Calculated properties

Experiment gives PbBi2S4 (Pnma) a bulk modulus of 43.9 GPa (galenobismutite, single crystal, single-crystal X-ray diffraction). When PbBi2S4 (space group Pnma) is calculated with rVV10, the B0 is 47 GPa.
In the lab, GaLaO3 (Pnma) shows a bulk modulus of 165 GPa (second-order Birch-Murnaghan fit to published V-P data). When orthorhombic perovskite GaLaO₃ is calculated with PBE0, the B0 is 179 GPa.
Experiment gives ClK (Fm-3m) a bulk modulus of 17.4 GPa (ultrasonic). We ran BEEF-vdW on ClK and found that its B0 is 17 GPa.
In experiments on Be12Ti (I4/mmm), the bulk modulus is 117 GPa. We ran DFT (PBE) on tetragonal Be₁₂Ti and found that its B0 is 127 GPa.
When As₂In₂Sr (space group P6₃/mmc) is calculated with r2SCANh, the B0 is 52 GPa.
When Co3Al2Si3O12 (space group Ia-3d) is calculated with r2SCAN+U, the B0 is 187 GPa.
As measured, FeTiO3 (R-3) has a bulk modulus of 170 GPa (ilmenite). We ran PBEsol, under hydrostatic pressure on ilmenite FeTiO3 (space group R-3) and found that its B0 is 203 GPa.
In experiments on Si (Fd-3m), the bulk modulus is 99 GPa (experimental reference value). When Si is calculated with PBE+D3, the B0 is 92 GPa.
When Sc (P63/mmc) is measured, the bulk modulus is 56.7 GPa (298 K). We ran r2SCAN, Reuss's bound at 300 K on hcp Sc (space group P6₃/mmc) and found that its B0 is 55 GPa.
In the lab, Rh (Fm-3m) shows a bulk modulus of 280.1 GPa (fcc). When Rh is calculated with r2SCAN0, the B0 is 310 GPa.
In experiments on EuO3Ti (Pm-3m), the bulk modulus is 180.9 GPa (cubic perovskite, powder, 300 K, high-pressure x-ray diffraction). When cubic perovskite EuO₃Ti is calculated with vdW-DF-cx, the B0 is 190 GPa.
We ran r2SCAN, Reuss's bound at 300 K on B₂₁W₅ (space group P6₃/m) and found that its B0 is 283 GPa.
We ran PBE+D3 on Cr3Si (space group Pm-3n) and found that its B0 is 264 GPa.
In experiments on La2O3 (P-3m1), the bulk modulus is 102 GPa (powder, high-pressure X-ray diffraction). When A-La₂O₃ is calculated with PBE, Reuss's bound, as under hydrostatic pressure, the B0 is 109 GPa.
When CaTe (Fm-3m) is measured, the bulk modulus is 41.8 GPa (rocksalt). We ran PBEsol, Reuss's bound at 300 K, on the crystal relaxed again in that on rock-salt CaTe (space group Fm-3m) and found that its B0 is 39 GPa.
When Br₃CsMn (space group P6₃/mmc) is calculated with BEEF-vdW, the B0 is 12 GPa.